First-principles data

TiNbO4 in Cmmm / DFT (r2SCAN) / mean atomic volume 11 A^3/atom
B1 InN / RPBE / mean atomic volume 13 A^3/atom [measured: InN (P63mc): volume = 15.39 Å³/atom (diffraction)]
Al2Ru in I4/mmm, at p = 20 GPa / DFT-PBE / mean atomic volume 13 A^3/atom
beta-GaNaO2 / SevenNet-0+D3(BJ) (machine-learned potential) / mean atomic volume 13 A^3/atom [measured: volume = 13.12 Å³/atom (diffraction)]
ordered Sr0.5Ca0.5F2 in R-3m / DFT-PBE / mean atomic volume 15 A^3/atom
Cs2Mg5Sn3 in I4/mmm / DFT-PBEsol / mean atomic volume 31 A^3/atom
ZrHfMg2O6 in Amm2, at p = 12 GPa / PET-OMAD-S+D3(BJ) (machine-learned potential) / mean atomic volume 13 A^3/atom
Cu5Ag3O4 in Cm, +1.5% equibiaxial strain in (001) / CHGNet 0.3.0+D3(BJ) (machine-learned potential) / mean atomic volume 14 A^3/atom
ZnCoCs6Cl10 in I-42m / DFT-PBEsol / mean atomic volume 33 A^3/atom
AlInAsSb in R3m / DFT-PBEsol / mean atomic volume 29 A^3/atom
CuLiB2C2 in Imm2, uniaxial [001] strain of -0.8% / DFT-PBEsol / mean atomic volume 8 A^3/atom
Sn3TiMg2O10 in Cm, +0.75% equibiaxial strain in (001) / DFT (LDA) / mean atomic volume 12 A^3/atom
MoWGe2Si2 in P4mm, uniaxial [110] strain of +0.5% / DFT-PBE / mean atomic volume 15 A^3/atom
NbMoSe2S2 in P3m1, P3m1 order with 40% unlike pairs / DFT (LDA) / mean atomic volume 19 A^3/atom
4H-SiC in P6_3mc, -3.6% equibiaxial strain in (0001) / GFN1-xTB (tight binding) / mean atomic volume 11 A^3/atom [measured: unstrained SiC (24-layer polytype, R3m): volume = 10.37 Å³/atom (diffraction)]
Zr2TiGe in R-3m / DFT-PBE (remark: not the ground state) / mean atomic volume 19 A^3/atom
VNbN2 in Pmm2, -0.8% equibiaxial strain in (001) / DFT-PBE / mean atomic volume 10 A^3/atom
ScY3P4 in Pm-3m / DFT (r2SCAN) / mean atomic volume 22 A^3/atom
NaAuCl2 in Amm2 / PET-OMat-S (machine-learned potential) / mean atomic volume 23 A^3/atom
ZrHfPb2O6 in P4/mmm / DFT-PBE / mean atomic volume 15 A^3/atom
Bi5SbTe6 in P3m1 / GFN1-xTB (tight binding) / mean atomic volume 30 A^3/atom
NaCl-type AgCl, +0.8% equibiaxial strain in (111) / PBE+D3(BJ) / mean atomic volume 21 A^3/atom [measured: unstrained AgCl (Fm-3m): volume = 21.33 Å³/atom (diffraction)]
NiPdCoFe in Pmmm, -3% equibiaxial strain in (100) / DFT-PBEsol / mean atomic volume 11 A^3/atom
CoPtGeSi in Pm / MACE-MPA-0 (machine-learned potential) / mean atomic volume 14 A^3/atom